formula, space group, system, method, remark, result, measured
iron selenide, "P6₃/mmc, hexagonal", -, rev-vdW-DF2, -, density 7.347 g/cm³; mean distance to the nearest neighbour 2.492 Å; lattice constant a 3.766 Å; lattice constant c 4.961 Å; shortest distance from Fe to another atom 2.480 Å, "density 6.7 g/cm³ (hexagonal, 298 K), a = 3.61, c = 5.87 Å (NiAs type)"
silicon diselenide, "P3̄m1, trigonal", -, r²SCAN+D3(BJ), -, energy relative to the Ibam structure 96.24 meV/atom, -
HgZn2SeTe2, P3m1, -, GGA-PBEsol, -, lowest optical phonon at the zone centre (negative if imaginary) 26.27 cm⁻¹, -
CSiO₄, "I4̄, tetragonal", -, PBE+U, -, calculated band gap 7.0 eV, -
Mg₂Zn₂S₃Se, "P3m1, trigonal", +0.8% biaxial strain in the (10-10) plane, GGA-PBEsol, -, mean electron effective mass 0.19 electron masses, -
2H-silicon carbide, -, -0.75% biaxial strain in the (0001) plane, GGA-PBE, without LO-TO splitting, highest zone-center phonon frequency 831 cm⁻¹, "unstrained SiC (3-layer polytype, F-43m): highest zone-centre phonon 795 cm⁻¹ (Raman)"
WMoSe₄ (tungsten molybdenum selenide), -, "nanosheet, on the lattice of WMoS4", HSE, -, calculated band gap 1.9 eV, -
RuPt₂Ni₃Si₆ (ruthenium platinum nickel silicide), "P4mm, tetragonal", -, SevenNet-l3i5 (machine-learned potential), doubtful: it relaxed to a cell whose proportions differ from the given one's by over 8%, volume 13 Å³ per atom, -
rock-salt lead selenide, -, -, r²SCAN, -, volume 29 Å³ per atom, "volume 28.45 Å³/atom (120 K, diffraction)"
Ta₃NbO₁₀ (tantalum niobium oxide), "Pm, monoclinic", -0.5% uniaxial strain along [010], GGA-PBE, -, "energy relative to the unstrained cell 0.759 meV/atom; uniaxial stress, positive in tension -3.068 GPa", -
InSbSe₂Te, -, "nanosheet, on the lattice of BiSbSe2Te", r²SCAN, doubtful, ionization potential 6.0 eV, -
Mo₂Al₂CN₃, "P3m1, trigonal", -, MACE-MPA-0 (machine-learned potential), -, lowest optical phonon at the zone centre (negative if imaginary) -34.05 cm⁻¹, -
PdNiSi₂ (palladium nickel silicide), "P2₁/m, monoclinic", -, LDA, doubtful: it includes the strain energy of another functional's geometry, formation energy -0.6 eV per atom, -
SnSi₁₃ (tin silicide), "R3, rhombohedral", on the lattice of GeSi13, PET-OMAD-S (machine-learned potential), -, elastic constant C44 40.97 GPa; Poisson's ratio (Hill average) 0.293; longitudinal speed of sound in a polycrystal 7.397 km/s; transverse speed of sound in a polycrystal 4.006 km/s; elastic Debye temperature 488.6 K, -
HfTiCN, R3m, on the lattice of HfZrCN, GGA-PBE, -, density of states within about 0.2 eV of the Fermi level 0.367 states/eV per atom; mean Fermi velocity 5.537 10⁵ m/s, -
α-tungsten trioxide, "P4/nmm, tetragonal", -, LAK, doubtful: it includes the strain energy of another functional's geometry, energy relative to the P21/c structure 5.99 meV/atom, -
trigonal K₃NaCr₂O₈, -, at 3 GPa, GGA-PBE, -, lowest optical phonon at the zone centre (negative if imaginary) 33.96 cm⁻¹, -
Mg₄SeTe₃, "P3m1, trigonal", -0.5% biaxial strain in the (0001) plane, LDA, -, strain normal to the (0001) plane 0.482 %, -
Hf₃Si₃N₈, "P6̄, hexagonal", -, GGA-PBE, -, elastic constant C13 94.56 GPa; elastic constant C33 309.7 GPa; elastic constant C44 33.43 GPa; Poisson's ratio (Hill average) 0.374; longitudinal speed of sound in a polycrystal 5.872 km/s; transverse speed of sound in a polycrystal 2.637 km/s, -
silica, "P6₂22, hexagonal", -1% uniaxial strain along [11-20], non-SCC DFTB (tight binding), -, "energy relative to the unstrained cell 0.499 meV/atom; uniaxial stress, positive in tension -1.220 GPa", -
In2GaAlO6, P-6m2, -, GGA-PBEsol, -, hole mass (harmonic mean over directions) 1.808 m_e, -
NbPI, "P6̄m2, hexagonal", at 1 GPa, rev-vdW-DF2, -, change in volume -11.32 %, -
rhombohedral barium titanate, -, "+2% uniaxial strain along [0001], other dimensions held", GGA-PBE, -, mean distance to the nearest neighbour 2.053 Å; shortest distance from O to its first shell of neighbours 1.863 Å; longest distance from O to its first shell of neighbours 1.863 Å, -
KLiO₂ (potassium lithium oxide), "P6₃/mmc, hexagonal", -, LDA, -, mean electron effective mass 0.87 electron masses, -
Sn₂SSe₃, -, nanosheet, GGA-PBEsol, doubtful, ionization potential 6.1 eV, -
MgCdIn₄S₈ (magnesium cadmium indium sulfide), "F4̄3m, cubic", on the lattice of MgCdIn4Se8, GGA-PBE, -, mean electron effective mass 0.08 electron masses, -
potassium tetrachloroplatinate, "P4/mmm, tetragonal", -, GGA-PBEsol, -, calculated smallest direct gap 1.851 eV, -
In2GaAlN4, Pc, -0.8% biaxial strain in the (001) plane, GGA-PBEsol, -, calculated band gap 0.9 eV, -
ZrGe2SiO8, C2, -3% biaxial strain in the (001) plane, GGA-PBEsol, -, volume 16 Å³ per atom, -
Cu₂SrO₂ (copper strontium oxide), "I4₁/amd, tetragonal", -, GGA-PBE, doubtful, hole mass (harmonic mean over directions) 0.789 m_e, -
ilmenite-type MnSnO3, R-3, -, MS2, -, calculated band gap 0.5 eV, -
alpha-GeTe, R3m, -1.6% biaxial strain in the (10-10) plane, HSE, -, calculated band gap 0.5 eV, unstrained GeTe (R3m): optical gap 0.5 eV